Computed values

At the DFT-LDA level, ScNi2 (Fd-3m) shows a site-resolved spin magnetic moment of Sc of 0.00 μ_B and a site-resolved spin magnetic moment of Ni of 0.00 μ_B.
According to BLYP, ScCo2 (Fd-3m) has a site-resolved spin magnetic moment of Sc of 0.22 μ_B and a site-resolved spin magnetic moment of Co of 1.07 μ_B.
According to PBE0, Sc₂Al (P6₃/mmc) has a site-resolved spin magnetic moment of Sc of 0.17 μ_B.
According to r2SCAN+D4, hexagonal Sc₃In (P6₃/mmc) has a site-resolved spin magnetic moment of Sc of 0.46 μ_B. Experiment gives it an ordered moment of 0.066 μB (for Sc, magnetisation).
At the AM05 level, C14 ScFe₂ (P6₃/mmc) shows a site-resolved spin magnetic moment of Sc of 0.27 μ_B and a site-resolved spin magnetic moment of Fe of 1.46 μ_B.
At the GGA-PBE level, Sc2Co (I4/mcm) shows a site-resolved spin magnetic moment of Sc of 0.00 μ_B and a site-resolved spin magnetic moment of Co of 0.00 μ_B.
According to rVV10, hcp Sc (P63/mmc) has a site-resolved spin magnetic moment of Sc of 0.00 μ_B.